Calculations on La3Mn2O7 in I4/mmm with PBEsol+DMFT yield a largest screened d-shell local moment in the paramagnetic phase of 4.271 Bohr magnetons and a maximum instantaneous local moment of a d shell of 4.356 Bohr magnetons. With GAM, we obtain for InAlTe2 in Cm (-1.5% uniaxial strain along [100]) (remark: doubtful: it relaxed to a cell whose proportions differ from the given one's by over 8%) an energy relative to the unstrained structure of 0.771 meV per atom and a uniaxial stress σ (positive in tension) of -0.400 GPa. With DFT (PBEsol), we obtain for KSbF6 in R-3 a me* of 0.85 m₀. With PBEsol+D3(BJ), we obtain for CaCu4P2 in R-3m a D(E) averaged from about 0.2 eV below to about 0.2 eV above EF of 0.209 states/eV per atom. With AM05, we obtain for FeNi7B4 in Cmm2 (+4.5% shear strain between [001] and [010]) a D(E) averaged from about 0.4 eV below to about 0.4 eV above EF of 0.706 states/eV per atom, a spin polarization around the Fermi energy of -10.92 % and a largest atomic spin magnetic moment of 1.606 Bohr magnetons. Experiment gives CuAlO2 (R-3m) a = 2.861, c = 16.974 Å (powder X-ray diffraction) and a density of 5.104 g/cm³ (rhombohedral, X-ray). Calculations on delafossite CuAlO2 in R-3m with HSE06 hybrid DFT yield an a of 2.852 Å, a cell length c of 16.95 Å, a volumetric mass density of 5.111 g/cm³, an average distance from each atom to its closest neighbor of 1.875 Å, a smallest first-neighbour distance of copper of 1.865 Å and a longest Cu–neighbour distance in the first coordination sphere of 1.865 Å. With SCAN, we obtain for CoNiAl2 in Fm-3m an average volume per atom of 11.6 Å³ per atom. Calculations on Sr2RuSe4 in I4/mmm with DFT-LDA yield a D(E) averaged from about 0.2 eV below to about 0.2 eV above EF of 0.836 states/eV per atom. With AM05, we obtain for Zr5C4O in Immm a computed bandgap of 0.00 eV. Calculations on Ba2IrPtO6 in Fm-3m with LAK yield a D(E) averaged from about 0.2 eV below to about 0.2 eV above EF of 1.187 states/eV per atom. Calculations on La3Sc3P2As3Sb in Cm with HSE06 hybrid DFT yield a D(E) averaged from about 0.4 eV below to about 0.4 eV above EF of 0.088 states/eV per atom. With HSEsol, we obtain for TaW3Te8 in P-6m2 a computed bandgap of 0.00 eV.